{"compound": "orthorhombic Fe2Co3Ag3", "space_group": "Pmmm", "method": "PBE", "volume [Å³ per atom]": 13.8}
{"compound": "wurtzite aluminium antimonide", "method": "MACE-MPA-0 (machine-learned potential)", "volume [Å³ per atom]": 29.9, "expt.": "AlSb (F-43m): volume = 28.86 Å³/atom (diffraction)"}
{"compound": "NbCrN", "space_group": "P4/nmm", "system": "-1.5% biaxial strain in the (001) plane", "method": "r2SCAN", "volume [Å³ per atom]": 10.9, "expt.": "unstrained NbCrN (P4/nmm): volume = 11.36 Å³/atom (diffraction)"}
{"compound": "cubic zinc telluride", "method": "LDA", "volume [Å³ per atom]": 27.0, "expt.": "volume = 28.22 Å³/atom (diffraction)"}
{"compound": "AuNiSeTe", "space_group": "R3m", "system": "at 12 GPa", "method": "PBEsol", "volume [Å³ per atom]": 17.2}
{"compound": "rhombohedral zinc tin nitride", "space_group": "R3m", "method": "LDA", "volume [Å³ per atom]": 13.3}
{"compound": "cubic calcium difluoride", "method": "revTPSS", "volume [Å³ per atom]": 13.7, "expt.": "volume = 13.59 Å³/atom (diffraction)"}
{"compound": "rhombohedral Ti4NbN5", "space_group": "R-3m", "system": "+0.8% [0001] uniaxial strain", "method": "GFN1-xTB (tight binding)", "volume [Å³ per atom]": 8.6}
{"compound": "ZrGeSi4N8", "space_group": "Pm", "system": "+1% uniaxial strain along [001]", "method": "GFN1-xTB (tight binding)", "volume [Å³ per atom]": 12.0}
{"compound": "body-centered cubic molybdenum", "method": "PBEsol", "volume [Å³ per atom]": 15.5, "expt.": "volume = 15.58 Å³/atom (diffraction)"}
{"compound": "β-titanium", "method": "PBE", "volume [Å³ per atom]": 17.2, "expt.": "volume = 17.68 Å³/atom (298 K, diffraction)"}
{"compound": "Fe4C", "space_group": "Pm-3m", "system": "spins ferromagnetic", "method": "PBE", "volume [Å³ per atom]": 10.8}
{"compound": "tetragonal sodium tetrahydroaluminate", "system": "-4.5% biaxial strain parallel to (001)", "method": "PET-OMAD-S (machine-learned potential)", "volume [Å³ per atom]": 10.4, "expt.": "unstrained NaAlH4 (I41/a): volume = 11.92 Å³/atom (diffraction)"}
{"compound": "tetragonal SnGe", "space_group": "I-4m2", "method": "r2SCAN", "volume [Å³ per atom]": 28.9}
{"compound": "rhombohedral MgHg4O5", "space_group": "R3m", "method": "SevenNet-l3i5+D3(BJ) (machine-learned potential)", "volume [Å³ per atom]": 16.8}
{"compound": "NbTaN2", "space_group": "P-3m1", "method": "PBEsol", "volume [Å³ per atom]": 10.7}